Simulation summary

crystal  space group  case  method  remark  average volume per atom [Å³/atom]  measured
Sr2TiNbO6  P4/mmm  ε_[001] = -1.2%, uniaxial  GGA-PBEsol  -  12  -
Sc4InGaN6  Pm  -  GGA-PBEsol  -  11  -
Tl2Se  P63/mmc  at 0.5 GPa  PET-OMAD-S (machine-learned potential)  -  27  -
rocksalt LaSb  -  -  PET-MAD-S 1.6 (machine-learned potential)  -  35  volume 33.93 Å³/atom (diffraction)
rhombohedral Bi  R-3m  -  GGA-PBE  -  37  volume 35.38 Å³/atom (diffraction)
LaScTa2O8  Cm  (001)-plane biaxial strain: -0.75%  MACE-MPA-0+D3(BJ) (machine-learned potential)  -  13  -
Fe2Ni5  R-3m  (11-20)-plane biaxial strain: +1.5%  EAM (force field)  -  11  -
AuAgSn3  C2  ε_[100] = +3%, uniaxial  SevenNet-l3i5 (machine-learned potential)  -  24  -
TiNbN2  P4/mmm  -  GGA-PBEsol  -  10  -
ordered In0.5Ga0.5P  P3m1  ε_[0001] = +1.6%, uniaxial  DFT-LDA  -  22  -
ordered Cd0.25Zn0.75S0.75Se0.25  R3m  (0001)-plane biaxial strain: +2%  Stillinger-Weber (force field)  -  22  -
ordered VTa0.5Nb0.5C2  C2/m  -  PET-OMat-S (machine-learned potential)  -  10  -
SrCaHfAlO6  F-43m  (001)-plane biaxial strain: -1.5%  MACE-MPA-0 (machine-learned potential)  -  12  -
Ba3ZrTi2O9  Cmm2  -  rigid-ion Morse (force field)  doubtful  13  -
ordered GaAs0.75P0.25  P-43m  -  GFN1-xTB (tight binding)  -  24  -
Zr2TiN3  P2/m  -  PET-OMAD-S (machine-learned potential)  -  11  -